Simulation summary

Calculations on SnGe5Se3TeS2 (Cm) with PET-OMat-S (machine-learned potential) yield a shear modulus (VRH average) of 16.83 GPa, an E_Hill of 42.84 GPa, a highest phonon frequency at q = 0 for the cell used in the calculation of 237.5 cm^-1, an energy of mixing ΔE_mix (reference states: SnGe5Se3Te3 and SnGe5Se3S3, both in space group Cm) of 1.660 meV per atom, a Poisson's ratio (Hill) of 0.273 and a longitudinal sound speed in the polycrystalline material of 3.253 km/s.

With MACE-MPA-0+D3(BJ) (machine-learned potential), we obtain for lutetium pyrogermanate (Lu2Ge2O7) (C2/m) a shear modulus (VRH average) of 53.31 GPa, an E_Hill of 142.6 GPa, a Poisson's ratio (Hill) of 0.338, a longitudinal sound speed in the polycrystalline material of 5.659 km/s, a transverse wave speed cT in a polycrystalline solid of 2.802 km/s and a θD from the mean sound velocity of 393.2 K.

As measured, CuInSe2 (I-42d) has a shear modulus of 21.81 GPa (polycrystal, 295 K, from pulse-echo speeds of sound). As measured, CuInSe2 (chalcopyrite, I-42d) has a Young's modulus of 68.8 GPa (ultrasound). With DFT-HSE06, we obtain for copper indium diselenide (CuInSe2) (I-42m) a shear modulus (VRH average) of 7.59 GPa, an E_Hill of 20.33 GPa, a C11 of 35.00 GPa, a C12 of 25.16 GPa, a C13 of 11.64 GPa and a C33 of 28.70 GPa.

With EAM (force field), we obtain for Pt4CoNiCu8 (P2/m) a shear modulus (VRH average) of 45.74 GPa, an E_Hill of 124.5 GPa, a highest phonon frequency at q = 0 for the cell used in the calculation of 279.6 cm^-1, an energy of mixing ΔE_mix (reference states: Pt2NiCu4 and Pt2CoCu4, both in space group R-3m) of 0.091 meV per atom, a Poisson's ratio (Hill) of 0.361 and a longitudinal sound speed in the polycrystalline material of 3.938 km/s.